orthorhombic TiCu$_{6}$Al$_{6}$ in Immm, #71 | EAM (force field) | V/N 15.2 Å3/atom
Ga4AlInN6 in Cmmm | GFN1-xTB (tight binding) | V/N 11.4 Å3/atom
orthorhombic VSTe in I2$_{1}$2$_{1}$2$_{1}$, #24 | SCAN+rVV10 | V/N 27.4 Å3/atom
monoclinic MgCd$_{2}$Sc$_{6}$In$_{3}$ in C2/m, #12 | r2SCAN+SOC | V/N 22.2 Å3/atom
orthorhombic ScCl$_{3}$ (scandium chloride) in Pmmn, #59 | MACE-MPA-0+D3(BJ) (machine-learned potential) | V/N 24.6 Å3/atom; vs measured: ScCl3 (R-3): volume = 26.11 Å³/atom (293 K, diffraction)
CdHgSe2 in Imma | PBEsol | V/N 22.9 Å3/atom
Ba2Li2STeF2 in P4mm | PET-MAD-S 1.6 (machine-learned potential) | V/N 22.3 Å3/atom
hexagonal UCuSb in P6$_{3}$/mmc, #194 | r2SCAN (remark: doubtful: this method may have relaxed the cell to another structure than the given one) | V/N 20.4 Å3/atom
coronene (C$_{24}$H$_{12}$), under an applied pressure of 3 GPa | rVV10 | V/N 8.3 Å3/atom; vs measured: C24H12 (P21/c) at ambient pressure: volume = 9.92 Å³/atom (diffraction)
monoclinic Pd$_{3}$Se$_{4}$ in C2/m, #12, uniaxial [100] strain of -1% | PBEsol | V/N 18.9 Å3/atom
nevskite (bismuth monoselenide), uniaxial [1$\bar{1}$00] strain of -0.75% | GFN1-xTB (tight binding) | V/N 26.7 Å3/atom; vs measured: unstrained BiSe (Fm-3m): volume = 26.87 Å³/atom (diffraction)
monoclinic Au$_{8}$Zn$_{2}$Al in C2/m, #12, ε$_{biax}$ = -1% in the (100) plane | HSE06 | V/N 16.7 Å3/atom
orthorhombic ordered Cu$_{2}$HgSn$_{0.5}$Ge$_{0.5}$Se$_{4}$ in Amm2, #38 | MACE-MPA-0 (machine-learned potential) | V/N 24.8 Å3/atom
hexagonal Kr (krypton) in P6$_{3}$/mmc, #194, uniaxial [1$\bar{1}$00] strain of -1% | rVV10 | V/N 41.9 Å3/atom
monoclinic CaZrSi$_{2}$O$_{7}$ in C2, #5 | r2SCAN | V/N 12.5 Å3/atom; vs measured: volume = 12.38 Å³/atom (diffraction)
chalcopyrite copper indium sulfide in I$\bar{4}$2d, #122, uniaxial [100] strain of +2% | PET-MAD-S 1.6 (machine-learned potential) | V/N 21.3 Å3/atom; vs measured: unstrained CuInS2 (I-42d): volume = 21.22 Å³/atom (diffraction)